First-principles data

Experimentally, Sr2Sb2O2S3 (P21/c) has a band gap of 2.44 eV (powder, diffuse reflectance). HSE06 gives Sr2Sb2O2S3 [C2/c, #15] a calculated smallest valence-to-conduction band separation at the same k-point of 2.36 eV.
r2SCAN gives SrAs2O6 [P-31m] an electron band mass of 0.48 m0.
r2SCAN gives Re3Be2Al [P4/mmm] an atomic volume of 12.3 A^3/atom.
PBEsol predicts that CsCl-type LuPd [Pm-3m, #221] (wavelength: 633, thickness: 10) has a C* (CIE L*C*h) of 24, a solar absorptance αs (flat surface) of 36 %, a T_vis (daylight, 10 nm thick film) of 57 %, a bandwidth of hyperbolic dispersion of 0.00 eV, an absolute reflectance anisotropy between polarizations at 633 nm of 0 points and a ⟨σ_abs⟩/V over the 400–700 nm band for a small sphere in H₂O of 33.7 μm² per μm³.
r2SCAN+rVV10 gives MnCl3 [C2/c] a mass per unit volume of 3.16 g/cm³, a ΔE vs. competing phases of 71 meV/atom and a cohesive energy (E_coh) of 3.19 eV per atom.
r2SCAN predicts that PdTl2 [I4/mcm, #140] has a bandwidth of hyperbolic dispersion of 0.00 eV, a C* (CIE L*C*h) of 8, a L* value of 86, a red–green coordinate a* of 2, a b* component in CIE L*a*b* color space of 8 and a smallest eigenvalue of the plasma frequency tensor of 4.34 eV.
PBE0 gives mixed-valence perovskite CsAuBr3 a net magnetization of 0.00 Bohr magnetons per atom.
r2SCAN+rVV10 gives YScAu2Sn2 [P-4m2, #115] a ΔEf of -0.90 eV per atom.
r2SCAN+rVV10 predicts that Zr3Bi [Pm-3n, #223] has a mass per unit volume of 8.81 g/cm³, a cohesive energy (E_coh) of 5.41 eV per atom and an electronic DOS g(EF) of 1.382 per eV per atom.
r2SCAN+D4 predicts that ZrTiS4 [P2/m, #10] has a ΔEf of -1.64 eV per atom.
r2SCAN predicts that Ba2UO2Br2F4 [I4/mmm, #139] has a ΔEf of -3.46 eV per atom.
time-dependent r2SCAN predicts that OsIr3PtBe3 [P4mm] has a position of the main maximum of −Im(1/ε) in TD-DFT of 28.6 eV.
HSE06 predicts that Al(H2PO2)3 [R-3, #148] has a calculated VBM–CBM gap of 7.53 eV.
r2SCAN predicts that CsBiRe2O9 [P-1, #2] has an atomic volume of 19.1 A^3/atom.
r2SCAN predicts that LaReN2 [P4/mmm, #123] has an atomic volume of 14.2 A^3/atom.
In experiments on CsPbF3 (Pm-3m), the density is 6 g/cm³. r2SCAN predicts that cubic CsPbF3 [Pm-3m] has a mass per unit volume of 5.84 g/cm³, a ΔE vs. competing phases of 12 meV/atom and a cohesive energy (E_coh) of 3.92 eV per atom.
r2SCAN gives Th2AsO3 [I4/mmm, #139] a mass per unit volume of 9.21 g/cm³ and a cohesive energy (E_coh) of 7.29 eV per atom.
PBEsol predicts that Ca4Ga3Si5 [Pmm2] has a net magnetization of 0.00 Bohr magnetons per atom.
r2SCAN+D4 predicts that GaPBr4Cl4 [I-4, #82] has a mass per unit volume of 2.90 g/cm³ and a ΔE vs. competing phases of -4 meV/atom.
r2SCAN predicts that Yb2Ag7 [Cmcm, #63] has a ΔEf of -0.23 eV per atom.
r2SCAN predicts that Mg3Co2O6 [C2/m, #12] has a ΔEf of -2.19 eV per atom.
PBEsol, quasi-harmonic to first order predicts that Zr3Nb2Si3N [P63/mcm, #193] has a direction-averaged linear CTE at 300 K from PBEsol of 6.5 10⁻⁶/K, an average linear thermal expansion coefficient from 300 to 1000 K calculated with PBEsol of 7.2 10⁻⁶/K, an average Grüneisen parameter at 300 K (PBEsol) of 1.55 and a PBEsol thermal pressure coefficient at 300 K of 3.62 MPa/K.
r2SCAN+rVV10 gives KNa4I4Cl [I4/m, #87] a ΔEf of -1.62 eV per atom.
Experiment gives GeSb2Te4 (R-3m) a density of 6.467 g/cm³ (stable, layered, calculated from lattice parameters). r2SCAN+rVV10 predicts that hexagonal GeSb2Te4 [R-3m] has a mass per unit volume of 6.33 g/cm³ and a cohesive energy (E_coh) of 2.91 eV per atom.
r2SCAN+rVV10 gives CsCdScSe3 [Cmcm, #63] a frequency of the lowest-lying optical mode of 41 cm^-1, a wavenumber of the highest vibrational mode at the Brillouin zone center with TO–LO splitting of 265 cm^-1, a total hyperbolic bandwidth of 171 cm^-1 and a lowest IR-active phonon frequency of 46 cm^-1.
r2SCAN+rVV10 predicts that Na2CrSe2 [Ibam, #72] has a net magnetization of 0.00 Bohr magnetons per atom.
RPBE against the same mixture gives SrIn3 [P63/mmc, #194] (compare: mixture) a RPBE energy relative to the mixture of competing phases of 11 meV/atom.
r2SCAN predicts that Mg3POBr [R3m, #160] has a calculated VBM–CBM gap of 0.56 eV.
r2SCAN+rVV10 gives LiBaH3 [Pm-3m] an atomic volume of 12.6 A^3/atom.
r2SCAN+rVV10 gives Be2B3P7O24 [P-4, #81] a net magnetization of 0.00 Bohr magnetons per atom.
PBEsol predicts that Lu2NbRu2Ir [P4/mmm] has an atomic volume of 17.1 A^3/atom.
HSE06 gives Ca2TiO4 [I4/mmm, #139] a calculated VBM–CBM gap of 3.49 eV.